Computed values

## Au₂Nb₃ (space group I4/mmm), +1% biaxial strain in the (001) plane
r2SCAN results
a-axis length: 3.434 angstrom
lattice constant c: 15.14 angstrom
crystallographic density D_x: 12.51 g cm⁻³
mean nearest-neighbour distance: 2.856 angstrom
minimum first-shell distance around Au: 2.853 angstrom
distance from gold to the furthest atom in its first coordination sphere: 3.434 angstrom
lab value: unstrained Au2Nb3 (I4/mmm): a = 3.38, c = 15.18 Å (diffraction)

## MoRu₂Zn (space group Fm-3m)
HSE06 results
wavenumber of the lowest-lying optical phonon at the Brillouin zone centre (negative if imaginary): 144.3 cm^-1

## Ag₃F₇Re (space group Cm)
PBEsol results
⟨d_NN⟩ (Re site, 6-fold coordination): 1.951 angstrom

## Co₂Si₂W (space group I4/mmm)
PET-OMat-S (machine-learned potential) results
cell volume per atom: 12.4 A^3/atom

## Ir₂LaYZn (space group Pmmn), at 6 GPa
PET-OMat-S (machine-learned potential) results
cell volume per atom: 20.2 A^3/atom

## B19 PtV (space group Pmma), at 2.5 GPa
WC results
density of states N(E) averaged over approximately E_F ± 0.2 eV: 0.977 states/eV per atom
average Fermi velocity: 3.163 10⁵ m/s

## ThMn2Si2 (space group I4/mmm), spins parallel
PBEsol results
a-axis length: 3.952 angstrom
lattice constant c: 10.24 angstrom
crystallographic density D_x: 8.264 g cm⁻³
mean nearest-neighbour distance: 2.498 angstrom
lab value: ThMn2Si2 (I4/mmm): a = 3.998, c = 10.445 Å (diffraction)

## B₃KS₅ (space group P1)
HSE06 results
effective mass of electrons: 1.08 m_e

## Ta4BC (space group P4/mbm)
HSE12s results
theoretical energy gap: 0.00 eV

## CrInO₂ (space group C2/m)
HSE06 results
magnetization M: 0.00 μB/atom

## Mo2C (space group Pbcn)
PBEsol+DMFT results
largest paramagnetic-state d-shell local moment at long times: 0.065 Bohr magnetons
largest instantaneous d-shell magnetic moment: 1.747 Bohr magnetons
quasiparticle mass enhancement factor m*/m_b: 1.109

## Mg2NbN3 (space group Cmce)
PET-OMat-S (machine-learned potential) results
remark: without LO-TO splitting
highest optical phonon frequency at Γ: 912 cm^-1